Simulation summary

geikielite (TiMgO₃) [R3̄, No. 148] | PET-OMAD-S (machine-learned potential) | average volume per atom: 10 Å³ per atom [measured: volume 10.25 Å³/atom (diffraction)]
β-brass (ZnCu), +2% equibiaxial strain in (111) | GGA-PBE | average volume per atom: 13 Å³ per atom [measured: unstrained ZnCu (Pm-3m): volume 12.77 Å³/atom (diffraction)]
beta-AlLi [Fd3̄m, No. 227] | GGA-PBEsol | average volume per atom: 16 Å³ per atom
rock salt NaBr [Fm3̄m, No. 225] | GGA-PBEsol | average volume per atom: 26 Å³ per atom [measured: volume 26.64 Å³/atom (diffraction)]